Computed values

| compound | space group | system | functional | remark | result | measured |
|---|---|---|---|---|---|---|
| MnSn2 | I4/mcm | - | mBEEF | - | DOS near EF (about ±0.2 eV) 0.680 states/eV per atom; near-EF spin polarization -39.34 %; largest local magnetic moment (spin contribution) 3.695 Bohr magnetons | ordered moment 2.33 μB (for Mn, neutron diffraction) |
| orthorhombic Cd₃Be₂Se₅ | Imm2, #44 | - | PBEsol | - | computed minimum direct band gap 1.099 eV | - |
| triclinic MnTiF₆ | P1̄, #2 | -1% biaxial strain in the (010) plane | GW (G0W0@r2SCAN) | - | computed Eg 4.6 eV | - |
| tetragonal MnFeSi₂ | P4/mmm, #123 | - | PBEsol | - | DOS near EF (about ±0.2 eV) 0.777 states/eV per atom; Fermi velocity averaged over the Fermi surface 3.268 10⁵ m/s; Hill-averaged shear modulus GH 123.6 GPa; VRH-averaged elastic modulus E 319.1 GPa; elastic stiffness c11 416.2 GPa; elastic stiffness c12 169.7 GPa | - |
| β-MoGe2 | I4/mmm | +2.4% biaxial strain in the (100) plane | WC | - | DOS near EF (about ±0.2 eV) 0.305 states/eV per atom; Fermi velocity averaged over the Fermi surface 4.091 10⁵ m/s; E(ε) − E(0) 18.34 meV atom⁻¹; mean in-plane stress (negative in compression) 7.652 GPa | - |
| triclinic YCuW₂O₈ | P1̄, #2 | - | evGW0@r2SCAN | - | computed minimum direct band gap 3.125 eV | - |
| triclinic C₈H₂₆Al₂N₄ | P1̄, #2 | - | r2SCAN+D4 | doubtful: the cell isn't fully relaxed | electron effective mass 1.13 m_e | - |
| ZrSi3S8 | C2/m | - | SevenNet-0+D3(BJ) (machine-learned potential) | - | energy relative to the P3̄m1 ordering -0.666 meV atom⁻¹ | - |
| tetragonal CrCo₃ | I4/mmm, #139 | - | PBEsol | doubtful | lattice parameter a 3.447 Å; lattice parameter c 6.883 Å; calculated density 9.290 g/cm³; ⟨dNN⟩ 2.436 Å | - |
| monoclinic SnAu₂SbBi₂ | Cm, #8 | at 2 GPa | optPBE-vdW | doubtful: the k-mesh, or the interpolation on it, may be too coarse | DOS near EF (about ±0.2 eV) 0.360 states/eV per atom | - |
| triclinic PdS₂Br₆ | P1̄, #2 | on the lattice of PdSe2Br6 | HSE06+D3 | - | computed minimum direct band gap 2.650 eV; Hill-averaged shear modulus GH 2.33 GPa; VRH-averaged elastic modulus E 5.74 GPa; Poisson's ratio (Voigt–Reuss–Hill average) 0.233 | - |
| orthorhombic NaAu₂As | Cmcm, #63 | - | SCAN | doubtful: it includes the strain energy of another functional's geometry | enthalpy of formation -0.4 eV/atom | - |
| rhombohedral ordered Sn₀.₆Si₀.₄ | R3̄m, #166 | -2% biaxial strain in the (0001) plane | r²SCAN | - | lattice parameter a 4.241 Å; lattice parameter c 53.66 Å; calculated density 4.915 g/cm³; ⟨dNN⟩ 2.542 Å; shortest center-to-vertex distance in the Si coordination polyhedron 2.346 Å; maximum first-shell Si–neighbour separation r_max 2.601 Å | - |
| Pd2Pb | P63/mmc | - | r²SCAN | - | computed Eg 0.0 eV | - |
| tetragonal Ti₂Fe₂RhPdAl₂ | P4̄m2, #115 | - | HSE06 | doubtful | net magnetization 0.1 μB/atom | - |
| cubic TaIrCuIn | F4̄3m, #216 | - | PET-OMat-S (machine-learned potential) | - | V/N 16 Å³/atom | - |
| hexagonal GeSi₂ | P6₂22, #180 | - | r2SCAN+SOC | - | computed Eg 0.0 eV | - |
| tetragonal ordered Mo₀.₅W₀.₅Ir₂Al | P4/mmm, #123 | - | r²SCAN | - | enthalpy of formation -0.7 eV/atom | - |
| hexagonal CrSi₂ | - | -2% uniaxial strain along [11-20] | HSE06 | - | computed Eg 1.4 eV | unstrained CrSi2 (hexagonal C40, P6222): band gap 0.4 eV (quoted from earlier experiments) |
| tetragonal Ba₂LaSbO₆ | P4/mmm, #123 | - | MACE-MPA-0 (machine-learned potential) | - | Hill-averaged shear modulus GH 50.76 GPa; VRH-averaged elastic modulus E 130.5 GPa; elastic stiffness c11 191.5 GPa; elastic stiffness c12 56.87 GPa; elastic stiffness c13 51.57 GPa; elastic stiffness c33 209.1 GPa | - |
| Sc5Ag4Zn | P4/mmm | -3% uniaxial strain along [110] | HSE06 | - | V/N 20 Å³/atom | - |
| orthorhombic BaAu₂SiSe₄ | I222, #23 | - | HSE06 | - | V/N 28 Å³/atom | - |
| hexagonal BaHgBi | P6₃/mmc, #194 | - | MACE-MPA-0 (machine-learned potential) | - | elastic stiffness c44 10.42 GPa; Poisson's ratio (Voigt–Reuss–Hill average) 0.418; longitudinal wave speed cL in a polycrystal 1.956 km/s; transverse acoustic velocity vT in polycrystalline form 0.735 km/s; ΘD (elastic) 74.44 K | - |
| tetragonal Rh₃Ni₅ | I4̄m2, #119 | - | PBEsol | - | transverse acoustic velocity vT in polycrystalline form 3.206 km/s; ΘD (elastic) 470.0 K | - |